Calculated properties

HfZrTi$_2$O$_8$ [Pm], uniaxial strain ∥ [001]: -2% / PBEsol / unit-cell parameter a 6.302 angstrom / lattice parameter b 3.907 angstrom / c-axis lattice parameter 9.073 angstrom / density ρ 3.668 g cm⁻³ / mean nearest-neighbour distance 1.883 angstrom / shortest Zr nearest-neighbour distance 1.963 angstrom
vanadium(III) oxychloride [Pmmn], +1.5% biaxial strain parallel to (001) / r²SCAN+D3(BJ) / unit-cell parameter a 3.370 angstrom / lattice parameter b 3.796 angstrom / c-axis lattice parameter 7.768 angstrom / density ρ 3.422 g cm⁻³ / mean nearest-neighbour distance 2.107 angstrom / shortest V nearest-neighbour distance 1.973 angstrom; vs lab value: VOCl (orthorhombic Pmmn, paramagnetic): a = 3.77, b = 3.297, c = 7.907 Å (150 K, neutron powder diffraction, on the paper's own axes); unstrained VOCl (TiOCl type, Pmmn): density 3.45 g/cm³ (single crystal, calculated from lattice constants, X-ray)
ordered In$_{0.5}$Ga$_{0.5}$N [P3m1] / PBEsol / unit-cell parameter a 3.354 angstrom / c-axis lattice parameter 5.500 angstrom / density ρ 6.586 g cm⁻³ / mean nearest-neighbour distance 1.993 angstrom / shortest In nearest-neighbour distance 2.103 angstrom / maximum first-shell In–neighbour separation r$_{max}$ 2.171 angstrom
La2RuAlO6 [P4/mmm] / PBEsol / unit-cell parameter a 3.853 angstrom / c-axis lattice parameter 7.691 angstrom / density ρ 7.299 g cm⁻³ / mean nearest-neighbour distance 2.057 angstrom